First-principles data

Task: estimate the r2SCAN meta-GGA result for ordered Mg0.25Cd0.75S0.5Se0.5 in Pm, No. 6.
Answer: unit-cell parameter a 7.283 angstrom, lattice constant b 4.217 angstrom, c-axis lattice parameter 7.289 angstrom, ρ_calc 4.590 g cm⁻³, mean nearest-neighbor separation 2.529 angstrom and ∠(a, c) of the conventional cell 109.4 deg

Task: estimate the r2SCAN meta-GGA result for BaInPdSn in R3m, No. 160.
Answer: unit-cell parameter a 4.644 angstrom, c-axis lattice parameter 18.96 angstrom, ρ_calc 6.714 g cm⁻³ and mean nearest-neighbor separation 2.917 angstrom

Task: estimate the r2SCAN meta-GGA result for IMgSbSe2 in C2/m, No. 12 (+0.8% uniaxial strain along [100]).
Answer: unit-cell parameter a 13.65 angstrom, lattice constant b 4.051 angstrom, c-axis lattice parameter 10.34 angstrom, ρ_calc 5.010 g cm⁻³, mean nearest-neighbor separation 2.701 angstrom and shortest I nearest-neighbour distance 2.846 angstrom

Q: What does r2SCAN meta-GGA give for BaMgAu2Zn in I-4m2?
A: The unit-cell parameter a is 4.372 angstrom, the c-axis lattice parameter is 12.51 angstrom, the ρ_calc is 8.624 g cm⁻³ and the mean nearest-neighbor separation is 2.856 angstrom.

Task: estimate the r2SCAN meta-GGA result for Cd3HgSb4As4 in R3m (+1.5% biaxial strain in the (0001) plane).
Answer: unit-cell parameter a 7.937 angstrom, c-axis lattice parameter 17.25 angstrom, ρ_calc 7.010 g cm⁻³, mean nearest-neighbor separation 2.840 angstrom, shortest Cd nearest-neighbour distance 2.949 angstrom and d_max from Cd to its first coordination shell 3.247 angstrom

Task: estimate the DFT (PBEsol) result for Sc3Co2Sn in P4/mmm.
Answer: unit-cell parameter a 3.069 angstrom, c-axis lattice parameter 10.85 angstrom, ρ_calc 6.035 g cm⁻³, mean nearest-neighbor separation 2.725 angstrom and mean Co–neighbor distance (13 nearest neighbors) 2.830 angstrom

Q: What does r2SCAN meta-GGA give for CdPbSe4Sn2 in C2/m, No. 12?
A: The unit-cell parameter a is 13.95 angstrom, the lattice constant b is 4.245 angstrom, the c-axis lattice parameter is 7.404 angstrom, the ρ_calc is 6.723 g cm⁻³, the mean nearest-neighbor separation is 2.885 angstrom and the ∠(a, c) of the conventional cell is 100.5 deg.

Task: estimate the r2SCAN+rVV10 result for GaSb3Se4Te2 in R3m, No. 160 (+1.6% biaxial strain in the (0001) plane).
Answer: unit-cell parameter a 4.105 angstrom, c-axis lattice parameter 57.14 angstrom, ρ_calc 6.010 g cm⁻³, mean nearest-neighbor separation 2.821 angstrom, shortest Se nearest-neighbour distance 2.624 angstrom and d_max from Se to its first coordination shell 2.810 angstrom

Task: estimate the r2SCAN+D3(BJ) result for W2Ti2S7Se in P3m1.
Answer: unit-cell parameter a 3.254 angstrom, c-axis lattice parameter 24.63 angstrom, ρ_calc 5.638 g cm⁻³, mean nearest-neighbor separation 2.422 angstrom, shortest W nearest-neighbour distance 2.423 angstrom and d_max from W to its first coordination shell 2.424 angstrom

Task: estimate the r2SCAN meta-GGA result for spinel Ga2O4Zn in Fd-3m, No. 227 (-1.5% uniaxial strain along [111]).
Answer: unit-cell parameter a 8.308 angstrom, ρ_calc 6.229 g cm⁻³, mean nearest-neighbor separation 1.969 angstrom, shortest Ga nearest-neighbour distance 1.983 angstrom, d_max from Ga to its first coordination shell 1.991 angstrom and average Poisson strain 0.386 %
In the lab, unstrained Ga2O4Zn (Fd-3m) shows a = 8.338 Å (Rietveld refinement of powder diffraction). In the lab, unstrained Ga2O4Zn (spinel, Fd-3m) shows a density of 6.08 g/cm³ (X-ray density).

Task: estimate the r2SCAN+D3(BJ) result for 1T-Se2Ta.
Answer: unit-cell parameter a 3.482 angstrom, c-axis lattice parameter 6.279 angstrom, ρ_calc 8.537 g cm⁻³, mean nearest-neighbor separation 2.590 angstrom, shortest Ta nearest-neighbour distance 2.590 angstrom and d_max from Ta to its first coordination shell 2.590 angstrom
In the lab, Se2Ta (P-3m1) shows a = 3.47, c = 6.256 Å (3 K, neutron powder diffraction) and a density of 8.569 g/cm³ (1T).

Q: What does DFT (PBEsol) give for MnRh2Ta in P4/mmm, No. 123?
A: The unit-cell parameter a is 3.863 angstrom, the c-axis lattice parameter is 3.725 angstrom, the ρ_calc is 13.20 g cm⁻³, the mean nearest-neighbor separation is 2.683 angstrom and the mean Rh–neighbor distance (12 nearest neighbors) is 2.699 angstrom.